Simulation summary

## WNi2Ag (P4/mmm, tetragonal)
GGA-PBEsol results
bulk modulus K: 205 GPa

## Pt2AgGa2 (P-3m1)
PBEsol+SOC results
average DOS within approximately ±0.2 eV of the Fermi level: 0.352 states/eV per atom

## AgInBr2I2 (P1, triclinic)
GGA-PBEsol results
average volume per atom: 37.5 Å³ per atom

## D022 TaNi3 (I4/mmm), -1.2% biaxial strain in the (001) plane
GGA-PBEsol results
lowest q = 0 optical phonon frequency ν_opt (minus sign if imaginary): 162.9 cm^-1

## ZrNbTi2Si4 (Pm, monoclinic)
optPBE-vdW results
calculated band-gap energy: 0.00 eV

## kesterite Cu2ZnSnSe4 (I-4, tetragonal)
LDA results
remark: doubtful: it includes the strain energy of another functional's geometry
enthalpy of formation: -0.36 eV/atom
experiment: formation enthalpy -392 kJ/mol (calorimetry of direct synthesis from the elements)

## MgZnO2 (C222, orthorhombic)
GGA-PBEsol results
remark: without LO-TO splitting
top zone-centre optical mode: 581 cm^-1

## Hf2SnS3Se3 (P3m1, trigonal), -3% (0001) biaxial strain
r²SCAN+D3(BJ) results
strain perpendicular to the (0001) plane: 1.498 %

## MgTe (F-43m, cubic)
LDA results
average volume per atom: 32.2 Å³ per atom
experiment: MgTe (P63mc): volume 33.00 Å³/atom (diffraction)

## Ba4Mg3ZnAl2 (Cm, monoclinic)
r²SCAN results
enthalpy of formation: -0.12 eV/atom

## Pb3Sn2S2Se3 (R3m, rhombohedral), -1.5% (11-20) biaxial strain
r²SCAN results
strain-induced change in total energy: 2.333 meV per atom
mean biaxial stress (tension positive): -1.149 GPa

## In2Al5Sb4As3 (R3m)
LDA results
average volume per atom: 27.2 Å³ per atom

## Ta2Hf5 (I4/mmm, tetragonal)
PET-OMAD-S (machine-learned potential) results
elastic stiffness c44: 41.01 GPa
ν_VRH: 0.369
longitudinal acoustic velocity (polycrystalline average): 3.070 km/s
aggregate shear-wave velocity V_S: 1.398 km/s
Debye characteristic temperature from elastic data: 171.5 K

## ZrIrSb (F-43m), -3.6% biaxial strain in the (001) plane
MN12-L results
calculated direct band gap: 2.131 eV
experiment: unstrained ZrIrSb (F-43m): smallest direct gap 1.9 eV (powder, diffuse reflectance)

## Y2NiAg (Amm2, orthorhombic), at the lattice parameters of Y2PtAg
PBEsol+DMFT results
largest persistent d-electron local moment in the paramagnet: 0.040 μB
largest instantaneous d-electron local moment: 0.999 μB
quasi-particle mass in units of the bare band mass: 1.073

## TlPbTeI (R3m)
PET-OMAD-S (machine-learned potential) results
bulk modulus K: 27 GPa

## CsLi2VO4 (I-42m, tetragonal)
MS2 results
enthalpy of formation: -2.24 eV/atom

## ZrNi4Ag (F-43m, cubic), +2.4% (001) biaxial strain
GGA-PBEsol results
average DOS within approximately ±0.2 eV of the Fermi level: 0.715 states/eV per atom
free-carrier plasma energy averaged over all directions: 3.474 eV
in-plane Drude plasma frequency: 3.412 eV
unscreened plasma frequency along c: 3.595 eV
ρ × λ (directional average): 12.56 10⁻¹⁶ Ω m²
(ρλ)_ab: 12.94 10⁻¹⁶ Ω m²

## MgPb2SnSe4 (C2/m, monoclinic), 3 GPa
MN15-L results
calculated band-gap energy: 0.28 eV

## MnP-type NiSi, +2% biaxial strain parallel to (100), zero out-of-plane strain
PET-OMAD-S (machine-learned potential) results
strain-induced change in total energy: 10.35 meV per atom
mean biaxial stress (tension positive): 6.716 GPa

## MgZrCo4 (F-43m, cubic)
EAM (force field) results
bulk modulus K: 158 GPa

## YNiHgGe2 (I-4m2), +1.5% biaxial strain in the (001) plane
r²SCAN results
lattice parameter along the a axis: 4.200 Å
c-axis lattice parameter: 10.69 Å
D_calc: 8.691 g/cm^3
⟨d_NN⟩: 2.633 Å
minimum first-shell distance around Hg: 2.559 Å
longest Hg–neighbour distance in the first coordination sphere: 2.559 Å

## Ga2SiO5 (Pnnm, orthorhombic)
GGA-PBEsol results
bulk modulus K: 136 GPa

## NbMnAl2 (Imm2)
HISS results
average volume per atom: 13.8 Å³ per atom

## MgLaNi2Si2 (P-3m1, trigonal)
PET-OMat-S (machine-learned potential) results
enthalpy of formation: -0.63 eV/atom

## MgGa2O4 (Cmcm, orthorhombic)
HSE06 results
calculated direct band gap: 4.866 eV

## hexagonal-diamond Ge (P63/mmc, hexagonal), +2.4% (11-20) biaxial strain
vdW-DF3-opt2 results
average volume per atom: 24.1 Å³ per atom
experiment: unstrained Ge (Fd-3m): volume 22.64 Å³/atom (298 K, diffraction)

## Sc2InAlN4 (Cmmm, orthorhombic), -2% (100) biaxial strain
r²SCAN results
lattice parameter along the a axis: 6.363 Å
b-axis length: 8.753 Å
c-axis lattice parameter: 3.067 Å
D_calc: 5.595 g/cm^3
⟨d_NN⟩: 2.144 Å
minimum first-shell distance around Sc: 2.195 Å

## HfSe2 (R-3m), at 2 GPa
sX-LDA results
calculated band-gap energy: 0.39 eV
experiment: HfSe2 (P-3m1) at ambient pressure: band gap 1.13 eV

## InAl2P2As (Imm2, orthorhombic)
PET-OMat-S+D3(BJ) (machine-learned potential) results
bulk modulus K: 75 GPa

## RbNaZn2P2 (P-3m1, trigonal)
SevenNet-0 (machine-learned potential) results
average volume per atom: 23.9 Å³ per atom

## Ge13C (I-4m2)
rVV10 results
remark: doubtful: it includes the strain energy of another functional's geometry
enthalpy of formation: 0.23 eV/atom